First-principles data

1. CsCl-type RhIn, biaxially strained by -3% in the (001) plane: HSE03 cell volume per atom 16.3 Å³/atom; vs measured: unstrained RhIn (Pm-3m): volume = 16.32 Å³/atom (diffraction)
2. Ga7P3N2Sb2 (R3m): DFT (PBEsol) cell volume per atom 19.6 Å³/atom